First-principles data

Zn2PCl in I-42d by r²SCAN+rVV10 -> volume 21.5 Å³ per atom
InBr in Cmcm by vdW-DF-cx -> formation energy -0.66 eV per atom; vs experiment: formation enthalpy -175 kJ/mol (298 K)
Rb$_{2}$SeCl$_{6}$ in Fm$\bar{3}$m by the Bethe-Salpeter equation (on r²SCAN's bands) -> binding energy of the lowest singlet exciton by the Bethe-Salpeter equation 0.831 eV, height of the first bright exciton above the lowest singlet 100 meV, total oscillator strength of the first bright exciton 1.95 per nm³, best-polarised oscillator strength of the first bright exciton 2.0 per nm³, height of the lowest singlet exciton above the lowest triplet 995.6 meV
TaInSe$_{2}$ in P$\bar{6}$m2 by DFT (r2SCAN) -> density 8.15 g/cm³, energy above competing phases 32 meV/atom, cohesive energy 4.57 eV/atom, states at Fermi level 0.49 per eV per atom
RuSn2 in I4/mcm by anisotropic Eliashberg theory in PBEsol -> superconducting temperature by anisotropic Eliashberg theory 2.9 K
SnInNaTe$_{4}$ in I$\bar{4}$ by hybrid DFT (HSE06) -> calculated band gap 1.97 eV
PbFCl-type CaHCl in P4/nmm by hybrid DFT (HSE06) -> calculated least direct gap 4.96 eV
2H-TaSe2 in P63/mmc by r²SCAN+rVV10 -> volume 22.3 Å³ per atom; vs experiment: volume 21.58 Å³/atom (diffraction)
hexagonal Y2O2S in P-3m1 by rev-vdW-DF2 -> magnetic moment 0.00 μB per atom
GaSbP$_{2}$O$_{8}$ in C2 by G0W0 with spin-orbit coupling -> calculated band gap 7.03 eV
PtSrGe$_{3}$ in I4mm by DFT (r2SCAN) -> formation energy -0.66 eV per atom
Au$_{3}$Na$_{2}$RbP$_{2}$ in R$\bar{3}$m by r²SCAN+rVV10 -> magnetic moment 0.00 μB per atom